Calculated properties

compound & space group & case & theory & volume [Å3/atom] & expt. \\
\hline
tetragonal magnesium vanadium silicide (MgVSi) & P4/nmm, no. 129 & at 4 GPa & DFT-PBEsol & 15 & - \\
hexagonal CaInAsO & P6$_3$mc, no. 186 & - & DFT (LDA) & 20 & - \\
rhombohedral ordered In$_{0.2}$Al$_{0.8}$P & R3m, no. 160 & - & DFT-r2SCAN & 21 & - \\
orthorhombic niobium molybdenum silicide (NbMo$_2$Si$_6$) & C222, no. 21 & -1% (001) biaxial strain & DFT-PBEsol & 13 & - \\
beta-strontium cyanamide & - & - & DFT-PBEsol & 17 & volume = 17.12 Å³/atom (293 K, diffraction) \\
orthorhombic GaAlAsSb & Pmm2, no. 25 & - & DFT-PBEsol & 26 & - \\
monoclinic KRbMg$_3$GeP$_4$ & P2, no. 3 & +2.4% axial strain in the [001] direction & DFT (LDA) & 24 & - \\
RhIrCu6 & P4/mmm & - & GAM & 13 & - \\
monoclinic BiSbTe$_2$S & P2/m, no. 10 & - & DFT (LDA) & 29 & - \\
tetragonal intermetallic V$_3$W & P4/mmm, no. 123 & - & DFT-HSE06 & 14 & - \\
orthorhombic cadmium mercury beryllium sulfide (Cd$_2$HgBeS$_4$) & Pmm2, no. 25 & - & r2SCAN+SOC & 22 & - \\
orthorhombic CaRu$_2$GeP & Fmm2, no. 42 & - & SCAN+rVV10 & 17 & - \\